[HSE06] ditantalum pentoxide (Pmmn), Cl_O (site 3 of 3), Cl doping level: 5%: calculated widest DOS gap near the Fermi level E_F = 3.390 eV, calculated gap between the highest occupied and lowest unoccupied levels = 0.000 eV [lab value: undoped Ta2O5 (Amm2): band gap 4.0 eV (powder, diffuse reflectance)]